DFT results

orthoferrite YbFeO₃ by revPBE (remark: in its own antiferromagnetic order) → net magnetization 0.0 μ_B/atom [experiment: saturation moment per atom = 0.009 μB (orthoferrite, in a saturating field, weak ferromagnetic moment of canted antiferromagnet)]
cubic Laves phase HfZn₂ by vdW-DF-cx → net magnetization 0.2 μ_B/atom
L21 Cu₂NiSn by PBE+D3 → net magnetization 0.0 μ_B/atom
MnNi (P4/mmm) by optB88-vdW (remark: in its own antiferromagnetic order) → net magnetization 0.0 μ_B/atom
L21 Co₂FeGa by HSE06 hybrid DFT → net magnetization 1.5 μ_B/atom [experiment: saturation moment per atom = 1.26 μB]
GdSi (Pnma) by r2SCAN+D4 (remark: in its own antiferromagnetic order) → net magnetization 0.0 μ_B/atom [experiment: saturation moment per atom = 3.65 μB (single crystal, in a saturating field, 4.2 K, pulsed-field magnetization up to 40 T)]
Na₇Co₂O₆ (C2/c) by DFT-LDA (remark: in its own antiferromagnetic order) → net magnetization 0.0 μ_B/atom
zircon-type YCrO₄ by r2SCAN+U → net magnetization 0.2 μ_B/atom
Ni₂VGa (Fm3̄m) by DFT (PBE) → net magnetization 0.0 μ_B/atom
Nb by BEEF-vdW → net magnetization 0.0 μ_B/atom
beta-tungsten oxide (W₁₀O₂₉) by vdW-DF3-opt2 → net magnetization 0.0 μ_B/atom
GdPt (Pnma) by PBE+D3 (remark: in its own antiferromagnetic order) → net magnetization 0.0 μ_B/atom [experiment: saturation moment per atom = 3.35 μB (polycrystal, 4.2 K, spontaneous magnetization)]
TmPt2 (Fd-3m) by BLYP (remark: 4f moments left out) → net magnetization 0.0 μ_B/atom
ZrAu₂ (I4/mmm) by HSE06 hybrid DFT → net magnetization 0.1 μ_B/atom
GdAg2 (I4/mmm) by PBE0 (remark: in its own antiferromagnetic order) → net magnetization 0.0 μ_B/atom
L12 Fe₃Pt by optB88-vdW → net magnetization 2.1 μ_B/atom [experiment: saturation moment per atom = 2.24 μB (Cu3Au type, 0 K, ordered state)]
rock salt GdAs by r2SCAN+rVV10 (remark: in its own antiferromagnetic order) → net magnetization 0.0 μ_B/atom
La₅Si₃ (I4/mcm) by HSE06 hybrid DFT → net magnetization 0.1 μ_B/atom
hexagonal MnPtGa (P63/mmc) by r2SCAN+D3 → net magnetization 1.3 μ_B/atom [experiment: saturation moment per atom = 0.8767 μB (Ni2In type, powder, 4 K, VSM magnetometry)]
Co₃O₄ (Fd3̄m) by revPBE+D3 (remark: D3 may have made this false; in its own antiferromagnetic order) → net magnetization 0.0 μ_B/atom
La₃Ni (Pnma) by optB88-vdW → net magnetization 0.0 μ_B/atom
Ti5Si3 (P63/mcm) by rev-vdW-DF2 → net magnetization 0.0 μ_B/atom
Fe₃Al₂Si₄ (Cmcm) by vdW-DF-cx → net magnetization 0.0 μ_B/atom
CoF2 (P42/mnm) by r2SCAN-L (remark: in its own antiferromagnetic order) → net magnetization 0.0 μ_B/atom
Th3P4-type La₃Se₄ by HSE06+D3 → net magnetization 0.0 μ_B/atom
hexagonal FeGe (P6/mmm) by BEEF-vdW (remark: in its own antiferromagnetic order) → net magnetization 0.0 μ_B/atom [experiment: FeGe (cubic B20, P213): saturation moment per atom = 0.5 μB]
orthorhombic LuFeO₃ (Pnma) by BLYP (remark: in its own antiferromagnetic order) → net magnetization 0.0 μ_B/atom [experiment: saturation moment per atom = 0.0108 μB (orthoferrite, in a saturating field, weak ferromagnetic moment of canted antiferromagnet)]
HoRh (Pm-3m) by OFR2 (remark: 4f moments left out) → net magnetization 0.0 μ_B/atom
iseite (Mn₂Mo₃O₈) by AM05 → net magnetization 0.0 μ_B/atom
α-MnAs (P63/mmc) by MS2 → net magnetization 1.6 μ_B/atom [experiment: saturation moment per atom = 1.7 μB (NiAs type, 0 K)]
skutterudite LaRu₄P₁₂ by PBE+D3 → net magnetization 0.0 μ_B/atom
Eu3In2P4 (Pnnm) by rev-vdW-DF2 → net magnetization 2.3 μ_B/atom